Calculated properties

revTPSS run on cubic NbFeSb (1 1 0) surface [#216], slab thickness = 10.4 Å finished: work function = 4.1 eV
rev-vdW-DF2 run on rhombohedral GeSb2Te4 [#160], 2D form, layer count 1 finished: theoretical band gap = 0.4 eV
GGA-PBEsol run on RhCuAl4 [I422], (100) surface, 8.9 Å film finished: theoretical band gap = 0.0 eV
LDA run on monoclinic Na6ZnSn2 (0 1 0) surface [#12], slab thickness = 10.9 Å (remark: doubtful) finished: work function = 3.4 eV
HSE run on c-BP (1 1 0) surface, slab thickness = 16.0 Å finished: theoretical smallest direct gap = 2.345 eV; vs lab value: BP (F-43m): smallest direct gap = 4.25 eV (film, photo- and electroreflectance)
LDA run on tetragonal ZrCuSiAs [#129], tantalum on the zirconium site, 1 out of 8 (remark: doubtful: it includes the strain energy of another functional's geometry) finished: substitution energy = 1.6 eV
LDA run on tetragonal YSc2N3 [#123], neutral yttrium monovacancy, vs. pure elements, 48 atoms/cell finished: formation energy = 9.4 eV
LDA run on trigonal GeBi2Sb2Te7 [#156], neutral antisite germanium on the bismuth sublattice (site 1 of 2), vs. pure elements, 36 atoms/cell (remark: doubtful: it includes the strain energy of another functional's geometry) finished: formation energy = 0.9 eV
GGA-PBEsol run on orthorhombic Sc3In2N5 (0 1 0) surface [#71], slab thickness = 4.6 Å finished: ionization energy = 4.1 eV
GGA-PBE run on NaH [Fm-3m], (001) surface, 12.0 Å film finished: electron affinity = 0.9 eV
PW91 run on L21 TiCo2Mn (1 1 0) surface, slab thickness = 6.2 Å (remark: doubtful: it includes the strain energy of another functional's geometry) finished: surface energy = 2.2 J/m²
rev-vdW-DF2 run on tetragonal Ge2Si [#139], 2D form, 2-layer (remark: doubtful) finished: density of states within about 0.2 eV of the Fermi level = 0.372 states/eV per atom
PET-OMat-S+D3(BJ) (machine-learned potential) run on hexagonal BiVC2 [#186] finished: formation energy = 1.0 eV per atom
GGA-PBEsol run on RuPdSi4 [R-3m] finished: lattice constant a = 4.004 Å, lattice constant c = 19.78 Å
PET-OMat-S (machine-learned potential) run on monoclinic Hf2ZrCN2 [#6] finished: bulk modulus = 240 GPa
GGA-PBE run on orthorhombic Ni6CuIn3Au2 [#25] (remark: doubtful: it includes the strain energy of another functional's geometry) finished: formation energy = 0.0 eV per atom
PET-OMat-S (machine-learned potential) run on monoclinic ZrTiSiGe (1 0 0) surface [#11], slab thickness = 9.7 Å finished: surface energy = 1.8 J/m²
GGA-PBEsol run on cubic Al (1 1 1) surface [#225], slab thickness = 21.0 Å finished: density of states within about 0.2 eV of the Fermi level = 0.383 states/eV per atom
optB88-vdW run on SnPbGe2Se4 [Pm] (remark: doubtful: it includes the strain energy of another functional's geometry) finished: formation energy = -0.4 eV per atom
PBE+D3(BJ) run on monoclinic Sb4Se3Te3 [#6] finished: lattice constant a = 11.66 Å, lattice constant b = 4.110 Å, lattice constant c = 12.21 Å
rev-vdW-DF2 run on rhombohedral FeCl2 [#166], 2D form, layer count 1 finished: density of states within about 0.2 eV of the Fermi level = 0.802 states/eV per atom, spin polarisation near the Fermi level = -100 %, largest spin moment on one atom = 3.499 μB
LDA run on CuAu-ordered AlGaAs2 [#115], neutral arsenic monovacancy, vs. pure elements, 32 atoms/cell (remark: doubtful: it includes the strain energy of another functional's geometry) finished: formation energy = 4.0 eV
GGA-PBEsol run on tetragonal HfPdBi (1 1 0) surface [#107], slab thickness = 7.2 Å (remark: doubtful: it includes the strain energy of another functional's geometry) finished: surface energy = 1.2 J/m²
GGA-PBEsol run on Sn2S3Se [Imm2], As substituting for S (site 2 of 3), 1 in 12 finished: substitution energy = 1.7 eV
LAK run on monoclinic LuNbO4 (0 0 1) surface [#4], slab thickness = 16.0 Å finished: ionization energy = 4.1 eV
GGA-PBEsol run on trigonal CdZn5O6 [#156], iron on the zinc site (site 2 of 5), 1 out of 20 (remark: doubtful: the moment doesn't fit the electron count, so bands are partly filled on this k-mesh) finished: net spin moment of the cell = 4.801 μB, largest spin moment on one atom = 3.448 μB
r²SCAN run on L12 Pd3Sn [Pm-3m], (111) surface, 9.3 Å film (remark: doubtful: it includes the strain energy of another functional's geometry) finished: surface energy = 1.3 J/m²
r²SCAN run on B11 TiAg [P4/nmm], (110) surface, 6.1 Å film finished: work function = 4.1 eV
GGA-PBEsol run on orthorhombic PdNiGeSi (0 1 0) surface [#26], slab thickness = 6.1 Å (remark: doubtful: it includes the strain energy of another functional's geometry) finished: surface energy = 1.7 J/m²
GGA-PBEsol run on beta-Ag2Te (0 1 0) surface [#14], slab thickness = 4.4 Å finished: ionization energy = 4.2 eV
GGA-PBEsol run on KNbF6 [P42/mcm], Mo substituting for Nb, 1 in 4 finished: net spin moment of the cell = 1 μB, largest spin moment on one atom = 0.811 μB
WC run on osbornite (TiN), neutral hydrogen interstitial, 32 atoms/cell finished: density of states within about 0.4 eV of the Fermi level = 0.410 states/eV per atom